Calculated properties

When GaP (P63mc) is measured, the band gap is 2.19 eV (nanostructure, film, 10 K, photoluminescence excitation). Calculations on hexagonal gallium monophosphide with hybrid DFT (HSE06) yield a theoretical E_g of 2.12 eV.
With r2SCAN+rVV10, we obtain for orthorhombic Ag₂Hg intermetallic (Immm, orthorhombic) a calculated density of 12.61 g/cc, an E_compound − E_competing phases of 17 meV per atom, a cohesive energy E_c of 2.35 eV atom⁻¹ and a DOS at E_F of 0.27 per eV per atom.